{"compound": "Mo4Ru2NbHf", "space_group": "P4/mmm", "method": "DFT-PBEsol", "volume [Å³/atom]": 15.5}
{"compound": "Al3P2As", "space_group": "Imm2", "method": "DFT-PBEsol", "volume [Å³/atom]": 21.2}
{"compound": "Al2Os", "space_group": "I4/mmm", "system": "under biaxial strain of +0.8% in the (001) plane", "method": "DFT-PBE", "remark": "without LO-TO splitting", "highest zone-center phonon frequency [cm-1]": 453}
{"compound": "Cr3InO4Cl4", "system": "nanosheet, biaxially strained in plane by +1.5%", "method": "DFT-HSE06", "largest spin moment on one atom [μB]": 2.929}
{"compound": "Be", "space_group": "P63/mmc", "system": "-1.6% biaxial strain in the (0001) plane", "method": "AM05", "density of states within about 0.2 eV of the Fermi level [states/eV per atom]": 0.064, "energy relative to the unstrained cell [meV/atom]": 4.448, "mean in-plane stress, positive in tension [GPa]": -6.311}
{"compound": "GeBi2Te4", "system": "nanosheet", "method": "DFT-PBEsol", "remark": "doubtful", "electron affinity [eV]": 4.83}
{"compound": "Ga2TeSe", "space_group": "R3m", "system": "under biaxial strain of -3.6% in the (0001) plane, other dimensions fixed", "method": "HSE06@PBE", "calculated smallest direct gap [eV]": 1.701, "measured": "GaTe0.5Se0.5 (alloy, monoclinic, C2/m): band gap = 1.8 eV (nanostructure, photoluminescence)"}
{"compound": "NiPtFeMn", "space_group": "Pmm2", "method": "DFT-r2SCAN", "net magnetic moment [μB/atom]": 0.00}
{"compound": "AgMn3N", "space_group": "P-4m2", "system": "under biaxial strain of -1% in the (001) plane", "method": "MACE-MPA-0 (machine-learned potential)", "remark": "doubtful", "volume [Å³/atom]": 12.3, "measured": "unstrained AgMn3N (Pm-3m): volume = 12.99 Å³/atom (diffraction)"}
{"compound": "TlO4Cl", "space_group": "F-43m", "method": "DFT-PBE", "remark": "doubtful", "formation energy [eV/atom]": -0.25, "measured": "TlO4Cl (orthorhombic, Pnma): formation enthalpy = -138 kJ/mol, or -0.238 eV/atom (298 K)"}
{"compound": "Sn3CuAu2", "space_group": "P-3m1", "method": "DFT-PBEsol", "lattice constant a [Å]": 4.267, "lattice constant c [Å]": 16.04, "density [g/cm³]": 10.68, "mean distance to the nearest neighbour [Å]": 2.702, "shortest distance from Sn to its first shell of neighbours [Å]": 2.740, "longest distance from Sn to its first shell of neighbours [Å]": 2.843}
{"compound": "delta′-Ti2N", "space_group": "I41/amd", "system": "+3% biaxial strain in the (001) plane", "method": "DFT-r2SCAN", "volume [Å³/atom]": 13.1, "measured": "unstrained Ti2N (I41/amd): volume = 12.58 Å³/atom (diffraction)"}
{"compound": "CaPbO2", "space_group": "Pmma", "method": "MACE-MPA-0 (machine-learned potential)", "bulk modulus [GPa]": 47}
{"compound": "ScTiBiAlO6", "space_group": "R3", "system": "-1.6% biaxial strain in the (0001) plane", "method": "DFT-PBEsol", "lattice constant a [Å]": 5.305, "lattice constant c [Å]": 14.04, "density [g/cm³]": 6.181, "mean distance to the nearest neighbour [Å]": 1.986, "shortest distance from Bi to its first shell of neighbours [Å]": 2.301, "longest distance from Bi to its first shell of neighbours [Å]": 2.301}
{"compound": "WNbS4", "space_group": "Cm", "method": "DFT (LDA)", "density of states within about 0.2 eV of the Fermi level [states/eV per atom]": 0.457}
{"compound": "PbSiC2", "space_group": "P3m1", "system": "under biaxial strain of -1% in the (0001) plane", "method": "GW (G0W0 from PBEsol)", "calculated smallest direct gap [eV]": 1.112}